Pd2InSb (Fm-3m); r2SCAN; computed Eg 0.00 eV
Cs3GeI3Br2 (Amm2); a learned potential, harmonic, on a structure that the potential relaxed and DFT didn't; lowest zone-center optical phonon frequency (MLIP, imaginary shown as negative) 12 cm⁻¹; highest Γ-point phonon frequency without LO-TO splitting (machine-learning potential) 135 cm⁻¹; lowest cell-doubling zone-boundary phonon frequency (MLIP, imaginary modes shown as negative) 7 cm⁻¹; imaginary soft-mode frequency from an ML potential (most negative value, 0 if none) 0 cm⁻¹; MLIP maximum phonon frequency 212 cm⁻¹; average phonon frequency from a machine-learning interatomic potential 67 cm⁻¹
AgHg2GaTe4 (#31); HSE06+D3; volume 31.2 A^3/atom
CuBS2 (#122); r²SCAN+rVV10; volume 13.9 A^3/atom
LiRhPtGe (#216); r2SCAN; ΔEf -0.64 eV/atom
LuHSe (P63/mmc), carriers: holes; PBEsol, with HSE06's band energies; percentage of hole resistivity due to acoustic phonon scattering (rounded to the nearest 5%) 0.0 %; hole DOS effective mass from the HSE06 band structure 0.33 m₀
YTh3C3O (#221); linear response in PBEsol; dimensionless e-ph coupling constant 0.69
MgCO3 (R32); r2SCAN (remark: without LO-TO splitting); top zone-centre optical mode 1428 cm⁻¹ [expt.: MgCO3 (R-3c): highest zone-centre phonon = 1446 cm⁻¹ (single crystal, Raman)]
lithium indium telluride (LiInTe2) (#166); r²SCAN+rVV10; ΔEf -0.66 eV/atom
Y2Zn2In (P4/mbm), wavelength: 300, thickness: 10; PBE, from the optical spectrum; plasma frequency of the Drude term 3.58 eV
Ga5Si11As4 (P-4m2); a learned potential, quasi-harmonic to first order, on a structure that the potential relaxed and DFT didn't; axial thermal expansivity (1/c)(dc/dT) at 300 K from an ML potential 4.9 ppm/K
Ta2BS2 (#164), wavelength: 633, thickness: 10; r2SCAN; lowest plasma energy ħω_p over all polarisations 0.73 eV; R(633 nm) 22 %; −ε1/ε2 at 633 nm 0.00; lightness in CIE L*a*b* colour space 57; a* -2; b* value -9
rocksalt titanium carbide; r²SCAN, from the optical spectrum; plasma frequency of the Drude term 3.82 eV
LuTe5 (P4/nmm); r²SCAN+rVV10; net spin moment 0.00 μB/atom
thorium disilicide (ThSi2) (#191); anisotropic Eliashberg theory in PBEsol; superconducting transition temperature from anisotropic Eliashberg theory 0.3 K [expt.: superconducting temperature = 2.41 K (β, C32)]
LiLaBi2 (#129); r2SCAN; ρ(300 K) 36.0 uOhm cm
spinel lithium zinc niobate; the static χ⁽²⁾, static, by perturbation theory; static SHG d_max (parallel polarizations) 0.00 pm/V; static Kurtz–Perry effective NLO coefficient dKP 0.00 pm/V
tin(II) iodide (SnI2) (#59); optB86b-vdW; ρ 5.01 g cm⁻³; formation energy with respect to competing phases 34 meV per atom [expt.: SnI2 (C2/m): density = 5.28 g/cm³ (298 K)]
Na2Ca2Rh3H12 (Fmmm); r2SCAN; net spin moment 0.00 μB/atom
MgSnF6 (R-3); r²SCAN+rVV10; ρ 4.21 g cm⁻³; formation energy with respect to competing phases -87 meV per atom; atomisation energy per atom 4.53 eV/atom
Ga2SnI4 (#12); r²SCAN+rVV10; volume 37.6 A^3/atom
Ti2SbTe (#187); PBEsol; ρ 6.80 g cm⁻³; electronic DOS g(EF) 0.97 per eV per atom
lithium indium selenide (LiInSe2) (#33); r²SCAN, for one domain at 0 K; abs(d33) 5.6 pC/N
hafnium nitride (HfN) (#194); r2SCAN; volume 12.0 A^3/atom [expt.: HfN (Fm-3m): volume = 11.53 Å³/atom (diffraction)]
gallium phosphate (GaPO4) (#9); r2SCAN; volume 15.1 A^3/atom [expt.: GaPO4 (P3121): volume = 12.74 Å³/atom (293 K, diffraction)]
TlBa2TeO6 (R-3); r²SCAN, from the optical spectrum; plasma frequency of the Drude term 2.83 eV
Li2HgGeTe4 (Pm); r2SCAN; ρ 5.14 g cm⁻³; formation energy with respect to competing phases 68 meV per atom; atomisation energy per atom 2.53 eV/atom; electronic DOS g(EF) 0.21 per eV per atom
ZrSe2S (#11), carriers: electrons; a calculation of masses (PBEsol's bands fitted to HSE06's, with spin-orbit coupling); HSE06 minimum direct CB1–CB2 splitting near the CBM 0.14 eV; smallest HSE06 direct gap between the first and second conduction bands near the band edge (up to 5 eV) 0.14 eV
TeI2Br (C2/m); r²SCAN+D4; Vzz(I) 128.47 10²¹ V/m²; iodine quadrupole asymmetry parameter 0.02; highest pure quadrupole resonance frequency of iodine-127 641.1 MHz
Ba2PdAl7 (P4mm); r2SCAN; computed Eg 0.00 eV
Rb2HgS2 (#139); r²SCAN+rVV10 (remark: without LO-TO splitting); top zone-centre optical mode 378 cm⁻¹
ZrSnO3 (Pnma); G₀W₀@r²SCAN (with r²SCAN's spin-orbit coupling added); computed direct QP gap (G₀W₀+SOC) 3.71 eV; computed offset of the smallest direct gap above the band gap in G0W0 with SOC 0.00 eV